Computed values

With rSCAN, we obtain for the (001) surface of AgReO4 (I41/a) (11.6 Å film) an electron affinity χ of 5.2 eV. Calculations on Ir2 Ni1 Pt1 Si4 (Pm, monoclinic) with DFT (r2SCAN) yield a density of states within about 0.4 eV of the Fermi energy of 0.221 states/eV per atom. Calculations on zinc-blende ZnSe (F-43m, cubic) with rev-vdW-DF2 yield a theoretical band gap E_g of 1.0 eV. Experiment gives ZnSe (F-43m) a band gap of 2.58 eV (sphalerite, at Γ). Calculations on Ge1 Pt1 Si1 Ti1 (Pmn2_1, orthorhombic) with PET-OMAD-S (machine-learned potential) (remark: without LO-TO splitting) yield a highest Γ-point phonon frequency of 357 cm⁻¹. Calculations on a neutral tantalum vacancy defect (site 3 of 3) in Mo3 Ta3 W1 (R3m, rhombohedral) (28-atom supercell) with DFT (PBEsol) yield an average nearest-neighbor outward relaxation at the defect site of -0.023 Å and a largest displacement of a host atom of 0.058 Å. Calculations on Al1 Ga1 N1 P1 (P3m1, trigonal) with DFT (PBEsol) yield a cell length a of 3.459 Å, a c of 5.801 Å, a density ρ of 3.914 g/cc, an average nearest-neighbor distance of 2.058 Å and a closest atom–atom distance of 1.975 Å. Calculations on a tellurium-on-iodine substitution (site 4 of 4) in bismuth monoiodide (BiI) (P-1, triclinic) (1 in every 16 substituted) with r²SCAN+D3(BJ) yield a theoretical largest spacing between adjacent energy levels near the Fermi level of 0.495 eV and a theoretical occupied-unoccupied gap of 0.016 eV. When BiI (C2/m) is measured, the band gap is 0.17 eV (roughly, a direct gap, at 80 K, by angle-resolved photoemission, on a single crystal). With DFT (r2SCAN), we obtain for TaZrN (P31m) a density of states within about 0.4 eV of the Fermi energy of 0.407 states/eV per atom.